Cr2Tl (space group I4/mmm), (100) surface, 7.6 Å film | vdW-DF-cx (remark: doubtful) | WF 3.9 eV
ScCuSi, thin film exposing the (10-10) face, thickness ≈ 11 Å, indices referred to the ordered cell, Cd substituted for the outermost Sc | DFT (PBEsol) | WF 4.5 eV
NbWO4, thin film exposing the (010) face, t_film ≈ 11 Å, surface ∥ parent {110}_tet | DFT (PBE) | WF 4.6 eV
B1 TiC(001), 8.6 Å slab | DFT (PBE) | WF 4.4 eV; vs experiment: work function 3.8 eV ((001) face, experiment quoted from Oshima et al.)
Hg2PI (space group R3m), isolated sheet, 2 monolayers | PBE+D3(BJ) (remark: doubtful) | WF 3.7 eV
TiGeSi(001) (space group C2/c), 4.4 Å slab | RPBE | WF 3.7 eV
In2Sn, thin film exposing the (001) face, film thickness ca. 7 Å, Miller indices {110} in the underlying tetragonal lattice, Ga substitution at the outermost In positions | DFT (PBEsol) | WF 4.4 eV
PdIn2(010) (space group I4/mmm), 7.3 Å slab | DFT (r2SCAN) | WF 4.4 eV
rock salt NbC(001), 6.7 Å slab | DFT (PBEsol) | WF 3.6 eV; vs experiment: NbC (Fm-3m): work function 4.02 eV (298 K)
TaTi2Se6, isolated sheet | r²SCAN+SOC | WF 5.1 eV
Ru3NiPt2Al6 (space group Cmmm), (010) surface, 12.8 Å film | DFT (r2SCAN) | WF 4.9 eV
B1 ZrN(110), 13.0 Å slab | DFT (PBE) | WF 2.9 eV; vs experiment: ZrN (Fm-3m): work function 3.9 eV
TiSe, (001) film, about 9 Å thick, with S for the outermost Se | DFT (LDA) (remark: doubtful) | WF 4.2 eV
MnFePt(11-20) (space group P3m1), 3.9 Å slab | DFT (LDA) (remark: doubtful) | WF 5.2 eV
ordered Ta0.5Nb0.5C(11-20) (space group P-6m2), 7.4 Å slab | DFT (PBEsol) | WF 4.2 eV
HfSnS2Se2 (space group Pm), isolated sheet, number of layers: 1 | PBE+D3(BJ) (remark: doubtful) | WF 6.0 eV
MgAl2, thin film exposing the (11-20) face, ~7 Å thick ({110} of the parent cubic lattice) | PW91 | WF 3.6 eV
In, thin film exposing the (110) face, roughly 13 Å in thickness, outermost In sites occupied by W | PW91 | WF 5.1 eV
MnCoPdNi(110) (space group Pmm2), 4.2 Å slab | revPBE | WF 4.4 eV
Al (space group Fm-3m), (110) surface, 17.0 Å film | DFT (PBE) | WF 4.0 eV; vs experiment: work function 4.28 eV (fcc, (110) face)
Sn2Ge2H, sheet, with Cl for the outermost H | DFT (LDA) | WF 6.2 eV
PtNiSi2(100) (space group Pmn21), 10.5 Å slab | DFT (PBE) | WF 4.8 eV
Li5In4(10-10) (space group P-3m1), 8.2 Å slab | DFT (PBEsol) (remark: doubtful: the cells may differ in a second way, such as a distortion that only some of them made, so their differences needn't come from the stated change) | WF 3.0 eV
AgCu2Sn(11-20) (space group P-6m2), 4.1 Å slab | DFT (PBEsol) (remark: doubtful) | WF 4.4 eV
NiSi, thin film exposing the (001) face, roughly 11 Å in thickness, outermost Ni sites occupied by Co | DFT (r2SCAN) | WF 4.6 eV
CaGe, thin film exposing the (001) face, roughly 8 Å in thickness, outermost Ca sites occupied by La | DFT (r2SCAN) | WF 2.5 eV
ordered Ta0.5Nb0.5As0.5P0.5(010) (space group Imm2), 5.1 Å slab | optB88-vdW | WF 4.3 eV
ThSb, (001) film, about 13 Å thick | rev-vdW-DF2 | WF 3.8 eV
L12 Pd3Fe(111), 4.5 Å slab | DFT (PBE) | WF 5.0 eV
LaO(110) (space group Fm-3m), 9.0 Å slab | PBE+D3 | WF 2.4 eV
TaWMoS6 (space group Cm), isolated sheet, 2 monolayers | rVV10 | WF 5.9 eV
TiNiS2(010) (space group Imm2), 5.6 Å slab | DFT (LDA) | WF 4.8 eV